HSEsol+SOC gives Ba3 O1 [#67] an electronic DOS in a window of about ±0.2 eV centered on the Fermi energy of 0.865 states/eV per atom.

optB88-vdW gives Pd2Cu13 [P-1] an electronic DOS in a window of about ±0.4 eV centered on the Fermi energy of 0.311 states/eV per atom.

HSE06+BSE predicts that Cl2 O2 U1 [#166] (remark: doubtful) has a binding energy Eb of the lowest-energy direct exciton of 2.358 eV and a lowest dipole-allowed exciton energy of 3.026 eV.

hybrid DFT (HSE06) gives LaCaPS [R-3m] a calculated energy band gap of 2.50 eV.

hybrid DFT (HSE06) gives rock-salt SnTe [Fm-3m] (-0.8% uniaxial strain along [001]) a calculated energy band gap of 0.20 eV. Measurements on unstrained SnTe (Fm-3m) find a band gap of 0.2 eV.

DFT (LDA) gives C1 F4 [#15] a calculated energy band gap of 9.55 eV.

DFT-PBEsol gives Co1 Si2 V5 [#115] a bulk elastic modulus of 220 GPa.

SCAN gives Pt1 Te1 [#194] an electronic DOS in a window of about ±0.2 eV centered on the Fermi energy of 0.528 states/eV per atom and a mean Fermi speed of 7.098 10⁵ m/s.

hybrid DFT (HSE06) predicts that Al1 In5 P6 [#6] (biaxially strained by +2.25% in the (010) plane) has a calculated energy band gap of 1.37 eV.

MACE-MPA-0 (machine-learned potential) predicts that Al1 B1 P1 Sb1 [#6] has a Hill shear modulus of 30.73 GPa, a VRH Young's modulus of 81.64 GPa, an isotropic Poisson ratio (VRH) of 0.329, a theoretical Vickers hardness (Hv, empirical model) of 4.640 GPa, a longitudinal sound velocity vl (polycrystalline) of 5.452 km/s and a transverse elastic wave velocity in the polycrystal of 2.756 km/s.

rMS-RPBEl gives Ta3W2Mo3 [Imm2] (+1% biaxial strain in the (010) plane) an electronic DOS in a window of about ±0.2 eV centered on the Fermi energy of 0.522 states/eV per atom.

hybrid DFT (HSE06) gives Cs1 Hg1 N3 O6 [#146] (biaxially strained by -1.5% in the (0001) plane) a strain perpendicular to the (0001) plane of 1.610 %.

AM05 gives Bi1 P1 Se3 [#11] a cell volume per atom of 25.6 Å³/atom.

HSE06+D3(BJ) gives C3 Te2 [#64] a calculated energy band gap of 0.87 eV.

r²SCAN+rVV10 predicts that Co4 Ta1 W4 [#139] has an electronic DOS in a window of about ±0.2 eV centered on the Fermi energy of 1.286 states/eV per atom.

DFT-PBEsol gives Ag3 Pt5 [#38] (biaxially strained by -0.5% in the (001) plane) a cell volume per atom of 15.4 Å³/atom.